## W2GaAlSc2O12 (P-3)
r2SCAN results
heat of formation: -2.73 eV per atom

## alpha-NaFeO2-type HfSrN2 (R-3m), -1% biaxial strain in the (0001) plane
HSEsol results
calculated direct gap Eg,dir: 1.721 eV

## Lu2Si2O7 (C2/m), -1.5% biaxial strain in the (100) plane
PBEsol results
calculated direct gap Eg,dir: 4.614 eV
lab value: unstrained Lu2Si2O7 (C2/m): optical gap = 7.15 eV (10 K, exciton peak in synchrotron VUV luminescence excitation)

## AlGa3N4 (P3m1), -1.2% biaxial strain in the (0001) plane
PET-MAD-S 1.6 (machine-learned potential) results
average volume per atom: 10.9 Å3/atom

## Ni5Fe4 (I4/mmm)
HSE06 results
remark: doubtful: it relaxed to a cell whose proportions differ from the given one's by over 8%
calculated band gap: 0.00 eV

## ZnNiHf4 (Cmmm)
AM05 results
remark: doubtful: it includes the strain energy of another functional's geometry
heat of formation: -0.23 eV per atom

## W2Sr3O9 (R-3m)
r2SCAN results
average ε∞: 4.414
mean long-wavelength refractive index: 2.101
optical anisotropy Δn (ne − no): -0.114

## Hf6N2O (P-31m), at 5 GPa
MACE-MPA-0 (machine-learned potential) results
lowest q = 0 optical phonon frequency ν_opt (minus sign if imaginary): 90.07 cm⁻¹

## Tl2O2ClI (Pmm2), +3.6% biaxial strain in the (001) plane
HSE06+D3(BJ) results
calculated direct gap Eg,dir: 0.849 eV
elastic strain energy: 20.89 meV/atom
mean in-plane normal stress in the tension-positive convention: 4.141 GPa

## TlIrHfMg (F-43m)
PBEsol+D3(BJ)-ATM results
remark: without LO-TO splitting
highest Γ-point phonon frequency: 286 cm⁻¹

## NiPt2W (I4/mmm), on the lattice of WRu2Ni
r2SCAN results
average nearest-neighbor distance ⟨dNN⟩: 2.639 angstrom
average of the 12 shortest interatomic distances from the Pt site: 2.670 angstrom

## ScY5Se3S3 (Cm)
PBEsol results
calculated band gap: 0.00 eV

## MgHg4Se5 (I-4)
GW (G0W0 from HSE06) results
calculated band gap: 0.69 eV

## NbMoO4 (P-421m)
CHGNet 0.3.0 (machine-learned potential) results
remark: doubtful: it relaxed to a cell whose proportions differ from the given one's by over 8%
lowest q = 0 optical phonon frequency ν_opt (minus sign if imaginary): 51.90 cm⁻¹

## Mg3CdSTe3 (R3m)
r2SCAN results
remark: without LO-TO splitting
highest Γ-point phonon frequency: 296 cm⁻¹

## K2Ca2BiAs (P4mm)
MACE-MPA-0+D3(BJ) (machine-learned potential) results
heat of formation: -0.79 eV per atom